Simulation summary

orthorhombic perovskite ZrPbO$_3$ [Pbam], under biaxial strain of +3% in the (001) plane
functional: GW (G0W0 from r²SCAN)
calculated lowest direct bandgap: 3.774 eV

NiAlCl6 [C2/m]
functional: r²SCAN+rVV10
net magnetization: 0.12 μB/atom

cubic ordered Sc$_{0.75}$In$_{0.25}$N [Pm$\bar{3}$m], (001) plane strained biaxially by +2%, remaining dimensions unchanged
functional: GGA-PBEsol
mean nearest-neighbour distance: 2.262 Å
min. N–1NN distance: 2.262 Å
first-shell N bond distance (max.): 2.307 Å

triclinic C$_6$H$_{14}$N$_2$Te$_{10}$ [P$\bar{1}$], under uniaxial strain of -2.4% in the [100] direction
functional: rVV10
harmonic average of the effective mass of holes over crystal directions: 1.088 m0
E(ε) − E(0): 0.093 meV per atom
applied uniaxial stress (σ > 0 for tension): 0.036 GPa

γ-Li$_3$PO$_4$
functional: r²SCAN
remark: without LO-TO splitting
maximum zone-center phonon frequency (no LO-TO splitting): 1150 cm^-1
lab value: highest zone-centre phonon = 1153 cm⁻¹ (powder, infrared absorption)

triclinic C$_{10}$H$_4$N$_2$S$_2$ [P$\bar{1}$], at 2 gigapascals
functional: HSE06+D3(BJ)
lowest optical phonon frequency at Γ (imaginary shown as negative): 69.56 cm^-1

tetragonal AuCs$_5$O$_2$Te [P4/mmm], uniaxial [001] strain of +1.5%, laterally clamped
functional: revTPSS
median photon energy of the optical transitions: 5.669 eV

triclinic C$_7$H$_5$Br$_2$NO$_2$ [P$\bar{1}$], under uniaxial strain of -2% in the [001] direction
functional: DD-r²SCANH
calculated electronic band gap: 5.02 eV

tetragonal Cu$_2$LuMg [P4/mmm]
functional: r²SCAN-L
remark: doubtful: it includes the strain energy of another functional's geometry
E − E(Fm$\bar{3}$m): 39.13 meV per atom

orthorhombic ordered Sr$_{0.5}$Ca$_{0.5}$Ag$_2$GeS$_4$ [P222]
functional: HSE
calculated electronic band gap: 1.33 eV

trigonal Sn$_3$Cu$_5$Ni$_4$ [P3m1], lattice fixed to that of Ni$_4$Cu$_5$Al$_3$
functional: r²SCAN
mean nearest-neighbour distance: 2.450 Å
mean bond length between the Sn site and its 8 nearest neighbours: 2.467 Å

PdZn [Pmmn]
functional: MACE-MPA-0 (machine-learned potential)
bulk modulus: 105 GPa